Calculated properties

Q: What does GGA-PBE give for Ge3Hf3N8 in R3?
A: The cell volume per atom is 14 Å³ per atom.

Task: estimate the PBE+D3(BJ) result for rhombohedral InSe.
Answer: calculated minimum direct band gap 0.295 eV
In experiments on InSe (R3m), the smallest direct gap is 1.35 eV (rhombohedral).

Q: What does EAM (force field) give for CoPt in Imm2?
A: The cell volume per atom is 13 Å³ per atom.
As measured, CoPt (P4/mmm) has a volume of 13.34 Å³/atom (diffraction).

Task: estimate the r²SCAN result for ordered PbZr0.5Ti0.5O3 in P4/mmm (at the lattice parameters of Ca2ZrTiO6).
Answer: calculated VBM–CBM gap 2.0 eV

Q: What does LDA give for a freestanding sheet of GeTe?
A: The electron affinity (EA) is 3.6 eV.

Q: What does rSCAN give for LuYAl2O6 in Fm-3m?
A: The electron effective mass m* is 0.47 m0.

Q: What does GGA-PBE give for SrC2-II in C2/c (-3% uniaxial strain along [001])?
A: The minimum optical phonon frequency ω_min at the Γ point (imaginary modes negative) is 65.86 cm-1, the average ε_∞ is 3.535 and the n_∞ (orientational average) is 1.880.

Task: estimate the HSE06@PBE result for CuAu-ordered GaAlN2 in P-4m2 (+2% biaxial strain in the (001) plane, other dimensions held).
Answer: calculated minimum direct band gap 3.629 eV

Q: What does HSEsol give for GeF4 in I4/mmm?
A: The calculated minimum direct band gap is 6.187 eV.

Task: estimate the PBEsol+D3 result for ordered In0.75Ga0.25P0.25Sb0.75 in Pmm2 (under biaxial strain of +0.75% in the (001) plane).
Answer: strain energy 0.766 meV per atom and average in-plane stress (σ_xx + σ_yy)/2 (tensile > 0) 0.521 GPa

Task: estimate the MACE-MPA-0 (machine-learned potential) result for BaZn2PAs in P3m1.
Answer: minimum optical phonon frequency ω_min at the Γ point (imaginary modes negative) 69.65 cm-1

Q: What does GGA-PBEsol give for Co in Fm-3m (under biaxial strain of +2.4% in the (001) plane)?
A: The DOS within ~0.2 eV of E_F is 1.176 states/eV per atom, the mean Fermi speed is 3.664 10⁵ m/s, the spin polarization P close to the Fermi level is -74.33 %, the maximum local spin moment is 1.642 Bohr magnetons, the strain energy is 9.192 meV per atom and the average in-plane stress (σ_xx + σ_yy)/2 (tensile > 0) is 5.537 GPa.
In the lab, Co (cubic close-packed (fcc), nanocrystalline, Fm-3m) shows an ordered moment of 1.8 μB (film, 21.6 nm, for Co, 300 K, SQUID magnetometry).

Task: estimate the MACE-MPA-0 (machine-learned potential) result for ordered ZnTe0.5S0.5 in P4/mmm.
Answer: cell volume per atom 20 Å³ per atom

Q: What does PET-OMat-S (machine-learned potential) give for HfAlTaN3 in P3m1?
A: The elastic constant C44 is 157.4 GPa, the Poisson's ratio (Voigt–Reuss–Hill average) is 0.295, the polycrystalline longitudinal sound velocity is 6.095 km s⁻¹, the polycrystalline transverse sound velocity is 3.288 km s⁻¹ and the Θ_D (elastic) is 500.7 K.

Q: What does GW (G0W0@PBE) give for TiSi2C3 in I-4m2 (+2% biaxial (001) strain at constant perpendicular cell length)?
A: The calculated VBM–CBM gap is 1.4 eV.

Task: estimate the GGA-PBE result for GaBP2 in P-4m2.
Answer: electron effective mass m* 0.26 m0